Calculated properties

crystal & space group & case & experiment & method & remark & result \\
\hline
Ta2VFe & P4/mmm & Co_Fe, sublattice concentration 1/8 & - & DFT (r2SCAN) & doubtful & lattice parameter a 3.087 Å; cell length c 6.307 Å; mean distance between the dopant and its 8 nearest neighbours 2.670 Å; relative variation of the volume per atom 0.218 % \\
TiRuAl2 & F-43m & Sc substituting for Ti, 1 in 16 & - & DFT (r2SCAN) & - & lattice parameter a 6.128 Å; mean distance between the dopant and its 8 nearest neighbours 2.723 Å; relative variation of the volume per atom 0.557 % \\
Nb3S4 & P63/m & Ga substituting for Nb, 1 in 12 & - & DFT (r2SCAN) & - & lattice parameter a 9.624 Å; cell length c 3.433 Å; mean distance between the dopant and its 8 nearest neighbours 2.718 Å; relative variation of the volume per atom 1.833 % \\
PtBr2I2 & C2/m & Te substituting for Br, 1 in 10 & - & r²SCAN+D3(BJ) & - & lattice parameter a 8.355 Å; b lattice parameter 9.138 Å; cell length c 3.961 Å; mean distance between the dopant and the closest atom 2.641 Å; relative variation of the volume per atom 0.571 % \\
BaZn2Ga6 & P4/mmm & Ge_Ga (10-fold site), sublattice concentration 1/24 & - & DFT (r2SCAN) & - & lattice parameter a 4.837 Å; cell length c 7.810 Å; mean distance between the dopant and its 10 nearest neighbours 2.756 Å; relative variation of the volume per atom 0.451 % \\
NbPd5Ag2 & Fmmm & - & - & DFT (r2SCAN) & - & lattice parameter a 5.651 Å; b lattice parameter 5.652 Å; cell length c 15.72 Å; ρ_calc 11.13 g/cc; mean nearest-neighbor separation 2.757 Å; average distance from Nb to its 12 nearest neighbors 2.765 Å \\
Nb2AlC MAX phase & - & W_Al, sublattice concentration 1/8 & - & DFT (r2SCAN) & - & lattice parameter a 3.104 Å; cell length c 13.99 Å; mean distance between the dopant and its 12 nearest neighbours 2.995 Å; relative variation of the volume per atom 0.214 % \\
CsNbP2O8 & C2/m & F_O (site 1 of 3), sublattice concentration 1/24 & - & DFT (r2SCAN) & - & lattice parameter a 8.779 Å; b lattice parameter 5.293 Å; cell length c 8.837 Å; mean distance between the dopant and the closest atom 1.641 Å; relative variation of the volume per atom 0.773 % \\
In8P3Sb5 & Cm & Si_In (site 5 of 8), sublattice concentration 1/24 & - & DFT (r2SCAN) & - & lattice parameter a 7.736 Å; b lattice parameter 4.466 Å; cell length c 29.15 Å; mean distance between the dopant and its 4 nearest neighbours 2.611 Å; relative variation of the volume per atom -0.574 % \\
Au3InBi2 & C2/m & Mg_In, sublattice concentration 1/6 & - & DFT (PBEsol) & - & lattice parameter a 7.681 Å; b lattice parameter 13.58 Å; cell length c 5.514 Å; mean distance between the dopant and its 6 nearest neighbours 2.820 Å; relative variation of the volume per atom -0.288 % \\
Mg2Sc3Ag & P4/mmm & Li substituting for Ag, 25% Li & - & DFT (r2SCAN) & - & lattice parameter a 3.516 Å; cell length c 10.74 Å; mean distance between the dopant and its 8 nearest neighbours 2.999 Å; relative variation of the volume per atom 0.337 % \\
Mg2Cd3Te5 & Cm & - & - & hybrid DFT (HSE06) & - & lattice parameter a 7.982 Å; b lattice parameter 23.07 Å; cell length c 4.618 Å \\
BaLaCo2O5 & P4/mmm & - & - & DFT (r2SCAN) & - & lattice parameter a 3.965 Å; cell length c 7.538 Å; ρ_calc 6.643 g/cc; mean nearest-neighbor separation 2.107 Å; average distance from Ba to its 12 nearest neighbors 2.917 Å \\
copper metasilicate & Pmma & - & a = 8.774, b = 2.833, c = 4.636 Å (orthorhombic, CuGeO3 type, powder, standard setting, X-ray diffraction, on the paper's own axes) & r²SCAN+D3(BJ) & not the ground state & lattice parameter a 8.610 Å; b lattice parameter 2.832 Å; cell length c 4.598 Å \\
WNi6Ga & P4/mmm & - & - & DFT (r2SCAN) & - & lattice parameter a 3.570 Å; cell length c 7.115 Å \\
IGZO & R3m & Fe_Zn, sublattice concentration 1/4 & - & DFT (r2SCAN) & - & lattice parameter a 3.321 Å; cell length c 25.78 Å; relative variation of the volume per atom 0.709 % \\
digallium pentatelluride & I4/m & Zn_Ga, 6.25% Zn-doped & - & DFT (r2SCAN) & - & lattice parameter a 8.107 Å; cell length c 6.934 Å; mean distance between the dopant and its 4 nearest neighbours 2.667 Å; relative variation of the volume per atom -0.833 % \\
tin disulfide & R-3m & Mn_Sn (site 2 of 2), sublattice concentration 1/12 & - & r²SCAN+rVV10 & - & lattice parameter a 3.643 Å; cell length c 53.34 Å; mean distance between the dopant and its 6 nearest neighbours 2.411 Å; relative variation of the volume per atom -1.658 % \\
Ba3MnN3 & P6_3/m & Sr_Ba, sublattice concentration 1/12 & - & DFT (r2SCAN) & - & lattice parameter a 8.140 Å; cell length c 5.472 Å; mean distance between the dopant and its 4 nearest neighbours 2.687 Å; relative variation of the volume per atom -0.911 % \\
CaAl2O4 & P21/m & C substituting for O (site 3 of 4), 6.25% C & - & hybrid DFT (HSE06) & - & lattice parameter a 5.651 Å; b lattice parameter 3.766 Å; cell length c 7.088 Å; mean distance between the dopant and its 2 nearest neighbours 2.012 Å; relative variation of the volume per atom 2.336 % \\
In5Al2SiSb6 & P1 & closely spaced dopants & - & DFT (r2SCAN) & - & lattice parameter a 7.810 Å; b lattice parameter 7.782 Å; cell length c 16.15 Å; minimum distance between the two silicon atoms 4.422 Å \\
Ti2SiN & R-3m & - & - & DFT (r2SCAN) & - & lattice parameter a 2.980 Å; cell length c 19.52 Å; ρ_calc 4.574 g/cc; mean nearest-neighbor separation 2.233 Å; average distance from Si to its 12 nearest neighbors 2.846 Å \\
InGa5As4Sb2 & P3m1 & Si_Ga (site 5 of 5), sublattice concentration 1/15 & - & DFT (r2SCAN) & - & lattice parameter a 4.183 Å; cell length c 20.42 Å; mean distance between the dopant and its 4 nearest neighbours 2.529 Å; relative variation of the volume per atom 0.191 % \\
demicheleite-(Br) (bismuth sulfobromide) & Pnma & - & a = 8.02, b = 4.01, c = 9.7 Å (diffraction, on the paper's own axes) & r²SCAN+D3(BJ) & - & lattice parameter a 8.233 Å; b lattice parameter 4.060 Å; cell length c 9.855 Å \\